| Crystal | Symmetry | Method | Volume per atom [Å³ per atom] | measured |
|---|---|---|---|---|
| WIrSi | Pnma, No. 62 | r²SCAN | 14.1 | - |
| LiCoO2 | C2/m, No. 12 | r²SCAN | 8.0 | LiCoO2 (R-3m): volume = 8.04 Å³/atom (298 K, diffraction) |